{"formula": "rubidium gold bromide (Rb₂AuBr)", "sg": "R-3m, No. 166", "xc": "r2SCAN", "ΔHf [eV/atom]": -1.2}
{"formula": "intermetallic Mn₂Fe₂Ni", "sg": "I4mm, No. 107", "xc": "SevenNet-0 (machine-learned potential)", "ΔHf [eV/atom]": -0.1}
{"formula": "Zr4STe7", "sg": "P3m1", "xc": "r²SCAN+rVV10", "ΔHf [eV/atom]": -1.0}
{"formula": "strontium silicide (SrSi₂)", "sg": "R-3m, No. 166", "xc": "r2SCAN", "ΔHf [eV/atom]": -0.4, "observed": "SrSi2 (I41/amd): formation enthalpy = -120.9 kJ/mol (298 K, Knudsen effusion mass spectrometry and weight loss)"}
{"formula": "intermetallic Ti₄Ga₃", "sg": "P6/mmm, No. 191", "xc": "PET-MAD-S 1.6 (machine-learned potential)", "ΔHf [eV/atom]": -0.4}
{"formula": "Ni2GaAl", "sg": "P4/mmm", "xc": "PBEsol", "ΔHf [eV/atom]": -0.5}
{"formula": "SnGe₄Se₆", "sg": "C2/m, No. 12", "xc": "AM05", "remark": "doubtful: it includes the strain energy of another functional's geometry", "ΔHf [eV/atom]": -0.2}
{"formula": "Ge₅SSe₃Te", "sg": "R3m, No. 160", "xc": "HSE06", "ΔHf [eV/atom]": -0.1}
{"formula": "WMo5", "sg": "P-3m1", "xc": "PET-OMat-S (machine-learned potential)", "ΔHf [eV/atom]": 0.0}
{"formula": "Cs3Rb3H3Br2Cl", "sg": "Cm", "xc": "PBEsol", "ΔHf [eV/atom]": -1.0}
{"formula": "scandium hafnium tin carbide (Sc₂HfSnC)", "sg": "P4/mmm, No. 123", "xc": "LDA", "ΔHf [eV/atom]": -0.8}
{"formula": "intermetallic CsK₂Au₃Bi₂", "sg": "R-3m, No. 166", "xc": "PBEsol", "ΔHf [eV/atom]": -0.3}